Ru2Co4PtGe2Si2 [P3m1] | MACE-MPA-0 (machine-learned potential) | shear modulus (Hill average): 47.06 GPa | Young's modulus (Hill average): 130.5 GPa | elastic constant C11: 285.9 GPa | elastic constant C12: 189.8 GPa | elastic constant C13: 134.9 GPa | elastic constant C33: 251.8 GPa
tetragonal lithium aluminum oxide [P4/mmm, No. 123] | PBEsol | shear modulus (Hill average): 163.3 GPa | Young's modulus (Hill average): 384.6 GPa | elastic constant C11: 399.5 GPa | elastic constant C12: 33.58 GPa | elastic constant C13: 87.98 GPa | elastic constant C33: 628.5 GPa
CdZn5S4TeSe [Cm] | Stillinger-Weber (force field) | shear modulus (Hill average): 34.36 GPa | Young's modulus (Hill average): 90.17 GPa | highest zone-centre vibration of the computed cell: 447.3 cm⁻¹ | energy of mixing from CdZn5S4Te2 and CdZn5S4Se2 in the Cm structure: -4.223 meV/atom
rhombohedral AlGa₂In₂As₅ [R3m, No. 160] | PBE (remark: doubtful) | shear modulus (Hill average): 30.22 GPa | Young's modulus (Hill average): 76.76 GPa | elastic constant C11: 98.50 GPa | elastic constant C12: 37.63 GPa | elastic constant C13: 28.35 GPa | elastic constant C33: 115.0 GPa
monoclinic Bi₈TeSe₅ [P2/m, No. 10] | GFN1-xTB (tight binding) | shear modulus (Hill average): 31.34 GPa | Young's modulus (Hill average): 82.58 GPa | highest zone-centre vibration of the computed cell: 190.4 cm⁻¹ | energy of mixing from Bi4Te3 and Bi4Se3 in the R-3m structure: 5.797 meV/atom | Poisson's ratio (Hill average): 0.318 | longitudinal speed of sound in a polycrystal: 3.556 km/s
orthorhombic NbTi₂ZrHfN₅ [Imm2, No. 44] | MACE-MPA-0 (machine-learned potential) | shear modulus (Hill average): 119.4 GPa | Young's modulus (Hill average): 310.9 GPa | highest zone-centre vibration of the computed cell: 543.0 cm⁻¹ | energy of mixing from HfTi3NbN5 and HfZr3NbN5 in the Imm2 structure: 19.75 meV/atom | Poisson's ratio (Hill average): 0.302 | longitudinal speed of sound in a polycrystal: 7.241 km/s
wurtzite gallium nitride [P6₃mc, No. 186] | r²SCAN+D3(BJ) | shear modulus (Hill average): 114.7 GPa | Young's modulus (Hill average): 289.1 GPa | elastic constant C11: 367.7 GPa | elastic constant C12: 136.9 GPa | elastic constant C13: 98.32 GPa | elastic constant C33: 406.8 GPa [observed: shear modulus = 123 GPa (isotropic average of measured elastic constants), Young's modulus = 290 GPa, C11 = 390 GPa (wurtzite), C12 = 145 GPa (298 K), C13 = 106 GPa (wurtzite), C33 = 398 GPa (wurtzite)]
trigonal ZnSrBaAs₂ [P3m1, No. 156] | PET-OMat-S (machine-learned potential) | shear modulus (Hill average): 17.62 GPa | Young's modulus (Hill average): 45.29 GPa | elastic constant C11: 63.33 GPa | elastic constant C12: 34.85 GPa | elastic constant C13: 21.65 GPa | elastic constant C33: 43.82 GPa
Zn8SeS6O [F-43m] | MACE-MPA-0 (machine-learned potential) | shear modulus (Hill average): 30.42 GPa | Young's modulus (Hill average): 79.60 GPa | highest zone-centre vibration of the computed cell: 370.6 cm⁻¹ | energy of mixing from Zn4SeS3 and Zn4S3O in the P-43m structure: 21.97 meV/atom | Poisson's ratio (Hill average): 0.308 | longitudinal speed of sound in a polycrystal: 5.041 km/s
tetragonal AlAgMn₂ [P4/mmm, No. 123] | PBE (remark: not the ground state; doubtful) | shear modulus (Hill average): 52.84 GPa | Young's modulus (Hill average): 131.6 GPa | elastic constant C11: 156.5 GPa | elastic constant C12: 34.40 GPa | elastic constant C13: 66.25 GPa | elastic constant C33: 129.3 GPa
zinc-blende aluminum phosphide | PBEsol | shear modulus (Hill average): 45.47 GPa | Young's modulus (Hill average): 116.1 GPa | elastic constant C11: 127.8 GPa | elastic constant C12: 66.39 GPa | elastic constant C44: 59.12 GPa | Poisson's ratio (Hill average): 0.277
cubic cesium niobate | LDA | shear modulus (Hill average): 128.2 GPa | Young's modulus (Hill average): 316.2 GPa | elastic constant C11: 392.9 GPa | elastic constant C12: 99.69 GPa | elastic constant C44: 117.2 GPa | Poisson's ratio (Hill average): 0.233
trigonal In₂PSb [P3m1, No. 156] | PET-OMat-S+D3(BJ) (machine-learned potential) | shear modulus (Hill average): 20.38 GPa | Young's modulus (Hill average): 53.71 GPa | elastic constant C11: 75.57 GPa | elastic constant C12: 38.00 GPa | elastic constant C13: 28.36 GPa | elastic constant C33: 102.6 GPa
rhombohedral ZnGeSn₂O₆ [R3, No. 146] | MACE-MPA-0 (machine-learned potential) | shear modulus (Hill average): 46.58 GPa | Young's modulus (Hill average): 125.4 GPa | elastic constant C11: 210.7 GPa | elastic constant C12: 136.2 GPa | elastic constant C13: 87.86 GPa | elastic constant C33: 189.5 GPa
rhombohedral Mg₂SiSe₆S [R3, No. 146] | PBE+D3(BJ) | shear modulus (Hill average): 18.91 GPa | Young's modulus (Hill average): 46.74 GPa | elastic constant C11: 89.15 GPa | elastic constant C12: 25.57 GPa | elastic constant C13: 11.56 GPa
Ba3Zn3AsPTeO14 [P3] | MACE-MPA-0 (machine-learned potential) | shear modulus (Hill average): 31.00 GPa | Young's modulus (Hill average): 81.76 GPa | highest zone-centre vibration of the computed cell: 1002 cm⁻¹ | energy of mixing from Ba3Zn3P2TeO14 and Ba3Zn3As2TeO14 in the P321 structure: 0.719 meV/atom | Poisson's ratio (Hill average): 0.319 | longitudinal speed of sound in a polycrystal: 4.825 km/s
monoclinic Tl₂Na₈ClF₇Br₂ [Pm, No. 6] | PET-MAD-S 1.6 (machine-learned potential) | shear modulus (Hill average): 15.33 GPa | Young's modulus (Hill average): 38.32 GPa | highest zone-centre vibration of the computed cell: 334.0 cm⁻¹ | Poisson's ratio (Hill average): 0.250 | longitudinal speed of sound in a polycrystal: 3.286 km/s | transverse speed of sound in a polycrystal: 1.897 km/s
rhombohedral In₂Sc₃N₅ [R3̄m, No. 166] | SevenNet-0 (machine-learned potential) | shear modulus (Hill average): 80.45 GPa | Young's modulus (Hill average): 208.9 GPa | elastic constant C11: 297.6 GPa | elastic constant C12: 121.1 GPa | elastic constant C13: 103.9 GPa | elastic constant C33: 299.6 GPa
triclinic Ga₅AlAs₄Sb₂ [P1, No. 1] | PET-OMat-S (machine-learned potential) | shear modulus (Hill average): 35.01 GPa | Young's modulus (Hill average): 86.50 GPa | highest zone-centre vibration of the computed cell: 331.3 cm⁻¹ | energy of mixing from Al3As2Sb and Ga3As2Sb in the Imm2 structure: -1.414 meV/atom | Poisson's ratio (Hill average): 0.235 | Vickers hardness (empirical estimate): 5.286 GPa
Fe4SbAs3S4 [P1] | PET-OMat-S (machine-learned potential) | shear modulus (Hill average): 100.3 GPa | Young's modulus (Hill average): 246.8 GPa | highest zone-centre vibration of the computed cell: 472.4 cm⁻¹ | energy of mixing from FeSbS and FeAsS in the P21/c structure: 17.30 meV/atom | Poisson's ratio (Hill average): 0.230 | longitudinal speed of sound in a polycrystal: 6.675 km/s
hexagonal Co₃Mn₃AsSbP [P6̄, No. 174] | MACE-MPA-0 (machine-learned potential) | shear modulus (Hill average): 54.97 GPa | Young's modulus (Hill average): 144.9 GPa | highest zone-centre vibration of the computed cell: 361.5 cm⁻¹ | energy of mixing from Mn3Co3AsP2 and Mn3Co3AsSb2 in the P-62m structure: 1.916 meV/atom
monoclinic Ca₄I₅Br₃ [Cm, No. 8] | PET-OMat-S (machine-learned potential) | shear modulus (Hill average): 6.97 GPa | Young's modulus (Hill average): 17.00 GPa | highest zone-centre vibration of the computed cell: 195.7 cm⁻¹ | energy of mixing from CaBr2 and CaI2 in the Pnnm structure: 7.950 meV/atom | Poisson's ratio (Hill average): 0.220 | longitudinal speed of sound in a polycrystal: 2.321 km/s
InMo3 [Fm-3m] | PET-MAD-S 1.6 (machine-learned potential) | shear modulus (Hill average): 35.38 GPa | Young's modulus (Hill average): 100.4 GPa | highest zone-centre vibration of the computed cell: 214.2 cm⁻¹ | Poisson's ratio (Hill average): 0.418
monoclinic Ga₂Al₂ZnCdO₈ [C2/m, No. 12] | MACE-MPA-0 (machine-learned potential) | shear modulus (Hill average): 75.53 GPa | Young's modulus (Hill average): 198.5 GPa | highest zone-centre vibration of the computed cell: 687.6 cm⁻¹ | energy of mixing from CdZnGa4O8 and CdZnAl4O8 in the C2/m structure: 11.58 meV/atom
trigonal In₂AlF₉ [P3̄m1, No. 164] | PBEsol | shear modulus (Hill average): 42.93 GPa | Young's modulus (Hill average): 113.1 GPa | highest zone-centre vibration of the computed cell: 677.4 cm⁻¹ | Poisson's ratio (Hill average): 0.317 | longitudinal speed of sound in a polycrystal: 6.496 km/s | transverse speed of sound in a polycrystal: 3.363 km/s
rhombohedral B₁₂AsP [R3m, No. 160] | PBEsol+D3(BJ) | shear modulus (Hill average): 183.6 GPa | Young's modulus (Hill average): 423.6 GPa | highest zone-centre vibration of the computed cell: 1060 cm⁻¹ | energy of mixing from B6P and B6As in the R-3m structure: 3.958 meV/atom | Poisson's ratio (Hill average): 0.154 | longitudinal speed of sound in a polycrystal: 11.86 km/s
trigonal HfAl₂CdO₆ [P3̄m1, No. 164] | MACE-MPA-0 (machine-learned potential) | shear modulus (Hill average): 58.82 GPa | Young's modulus (Hill average): 157.5 GPa | elastic constant C11: 205.6 GPa | elastic constant C12: 116.4 GPa | elastic constant C13: 139.7 GPa | elastic constant C33: 298.8 GPa
orthorhombic Zn₃SeTe₂ [Imm2, No. 44] | Stillinger-Weber (force field) | shear modulus (Hill average): 28.26 GPa | Young's modulus (Hill average): 74.62 GPa
rhombohedral CdZnMg₈O₁₀ [R3̄m, No. 166] | SevenNet-l3i5 (machine-learned potential) | shear modulus (Hill average): 83.96 GPa | Young's modulus (Hill average): 211.4 GPa | elastic constant C11: 269.1 GPa | elastic constant C12: 87.97 GPa | elastic constant C13: 77.79 GPa | elastic constant C33: 291.9 GPa
monoclinic CdMgI₄ [P2₁/m, No. 11] | PET-MAD-S 1.6+D3(BJ) (machine-learned potential) | shear modulus (Hill average): 5.51 GPa | Young's modulus (Hill average): 14.39 GPa | highest zone-centre vibration of the computed cell: 304.0 cm⁻¹
monoclinic HgCd₄ZnS₆ [Pm, No. 6] | MACE-MPA-0+D3(BJ) (machine-learned potential) | shear modulus (Hill average): 15.05 GPa | Young's modulus (Hill average): 41.62 GPa | highest zone-centre vibration of the computed cell: 305.0 cm⁻¹ | energy of mixing from Cd5HgS6 and Zn5HgS6 in the Pm structure: 6.346 meV/atom | Poisson's ratio (Hill average): 0.383 | longitudinal speed of sound in a polycrystal: 3.918 km/s
triclinic GaAlSc₄Y₂N₈ [P1, No. 1] | PET-MAD-S 1.6 (machine-learned potential) | shear modulus (Hill average): 119.6 GPa | Young's modulus (Hill average): 291.5 GPa | highest zone-centre vibration of the computed cell: 657.7 cm⁻¹ | energy of mixing from YSc2AlN4 and YSc2GaN4 in the Cm structure: 0.245 meV/atom | Poisson's ratio (Hill average): 0.218 | longitudinal speed of sound in a polycrystal: 8.135 km/s